Calculations on LiLa2CuO2S2 (P-4m2) (-1.6% biaxial strain in the (100) plane) with PBEsol+D3 yield an energy relative to the unstrained cell of 4.648 meV/atom and a mean in-plane stress, positive in tension of -2.964 GPa.
Calculations on LuB6 (Pm-3m) with r2SCAN meta-GGA (remark: without LO-TO splitting) yield a highest zone-center phonon frequency of 1390 cm-1.
With AFQMC, we obtain for Ca3BN3 (P4/mmm) a cohesive energy of 4.897 eV/atom.
With DFT (PBEsol), we obtain for Zn4AgAu2 (R-3m) (in the Au2CuZn4 lattice) a resistivity from phonons at 300 K (in the basal plane) of 6.207 μΩ cm, a resistivity from phonons at 300 K (along c) of 11.12 μΩ cm, an electron-phonon coupling constant λ of 0.342 and an electrons' mean free path at 300 K of 16.36 nm.
With DFT (PBEsol), we obtain for VTl3Se4 (I-43m) ((111)-plane biaxial strain: +1.5%) a volume of 28.4 Å³/atom.
With PET-MAD-S 1.6+D3(BJ) (machine-learned potential), we obtain for AsSeCl (P3m1) ((0001)-plane biaxial strain: +3%) a volume of 24.6 Å³/atom.
Calculations on Cd3Ba2Ge (R-3m) with HSE06 hybrid DFT yield a lowest optical phonon at the zone centre (negative if imaginary) of 38.70 cm⁻¹.
Calculations on LiSrO2 (P4/mmm) with r²SCAN+D3(BJ)-ATM (remark: doubtful) yield a Drude plasma energy (along c) of 0.681 eV and a resistivity times mean free path, ρλ (along c) of 133.9 10⁻¹⁶ Ω m².
Calculations on YNiMnZn (R3m) with vdW-DF-C09 yield a net magnetic moment of 0.77 μB/atom.
Calculations on Fe2TaZr (P4/mmm) (in the ZrTaRu2 lattice) with PBEsol+DMFT yield a largest lasting moment of a d shell in the paramagnet of 0.724 μB, a largest instantaneous moment of a d shell of 1.863 μB and a mass enhancement of the quasiparticles of 2.069.
With r²SCAN+D4, we obtain for CdTe (+4.5% uniaxial strain parallel to [110]) an energy relative to the unstrained cell of 8.074 meV/atom and a uniaxial stress, positive in tension of 1.642 GPa.
With HSE06 hybrid DFT, we obtain for Pt2B (Pnnm) a formation energy of -0.37 eV/atom.
Calculations on Ca2NI (P6_3/mmc) (under 1 GPa) with r2SCAN meta-GGA yield a lowest optical phonon at the zone centre (negative if imaginary) of 54.50 cm⁻¹, a mean electronic relative permittivity of 5.199, a long-wavelength refractive index (mean over directions) of 2.280 and a birefringence (extraordinary less ordinary index) of 0.012.
With HSE06 hybrid DFT, we obtain for K3P (P6/mmm) (remark: doubtful: it includes the strain energy of another functional's geometry) a formation energy of -0.19 eV/atom.
Calculations on NiK4P2S8 (P-1) with WC (remark: doubtful: it includes the strain energy of another functional's geometry) yield a formation energy of -0.85 eV/atom.
Calculations on Cd3Be2STe4 (Imm2) (under 6 GPa) with DFT (PBEsol) (remark: without LO-TO splitting) yield a highest zone-center phonon frequency of 605 cm-1.
With DFT (PBEsol), we obtain for MgHg2Te3 (Imm2) a lowest optical phonon at the zone centre (negative if imaginary) of 22.93 cm⁻¹.
With vdW-DF2, we obtain for Ga2B2P3Sb (R3m) a volume of 19.1 Å³/atom.
Calculations on ZrPt2S2Se4 (C2/m) with DFT-LDA yield a volume of 20.2 Å³/atom.
When unstrained GaP (F-43m) is measured, the volume is 20.24 Å³/atom (diffraction). With PBEsol+D3(BJ), we obtain for wurtzite GaP ((10-10)-plane biaxial strain: +1.2%) a volume of 20.3 Å³/atom.
Calculations on Sc2GeSnO6 (R3) with DD-r²SCANH yield a computed smallest direct gap of 3.919 eV.
With DFT-LDA, we obtain for SnSi5C6 (Pmm2) a computed band gap of 0.84 eV.
Calculations on Sn5GeS2Se2Te2 (Cm) with optB88-vdW yield a formation energy of -0.42 eV/atom.
With PET-OMat-S (machine-learned potential), we obtain for AgSc2Mg (Fm-3m) a longitudinal speed of sound in a polycrystal of 4.693 km/s, a transverse speed of sound in a polycrystal of 2.438 km/s and an elastic Debye temperature of 292.2 K.